According to DFT-r2SCAN, NaAgAu2Hf2O6 [C2/m] has a density of 9.25 g/cm³, an energy above competing phases of 54 meV/atom and a cohesive energy of 5.54 eV/atom. At the DFT-r2SCAN level, AcSnGe [Cmcm] shows a volume of 30.0 Å³ per atom. According to DFT-HSE06, garnet-type Sr3Y2Ge3O12 has a calculated band gap of 5.06 eV. According to r²SCAN+rVV10, Sc2CuS [Cmcm] has a bulk modulus of 102 GPa. According to DFT-r2SCAN, a (102) slab of Ta4NbRe5 [I4/mmm] has a surface energy of 3.68 J/m². At the DFT-r2SCAN level, the (211) surface of TaW7 [Im-3m] shows a surface energy of 3.71 J/m². At the r²SCAN+rVV10 level, Cs3As (caesium arsenide) [P63cm] shows a magnetic moment of 0.00 μB per atom. According to DFT-r2SCAN, a (10-11) slab of Ni4Ga3Sb [R3] (remark: on the NiGa side of (10−11), next to Ni) has a barrier to splitting adsorbed H2 in r2SCAN of 0.27 eV, a transition-state energy for splitting H2 in r2SCAN of -0.25 eV and an energy of H2's fragments side by side in r2SCAN of -0.30 eV. According to DFT-r2SCAN, Zr3N4 (trizirconium tetranitride) [C2/m] has a shear modulus of 115 GPa and a Young's modulus of 287 GPa. In the lab, Zr3N4 (Pnma) shows a Young's modulus of 171.5 GPa (film, mean of five paired hardness and modulus readings). According to DFT-r2SCAN, Mo11Re2Ge2 [I4/mmm] has a calculated band gap of 0.00 eV. According to DFT-r2SCAN, RhCu7Al6 [R-3m] has a formation energy of -0.36 eV per atom. At the DFT-r2SCAN level, the (20-21) surface of CaSe [P63/mmc] shows a surface energy of 0.72 J/m².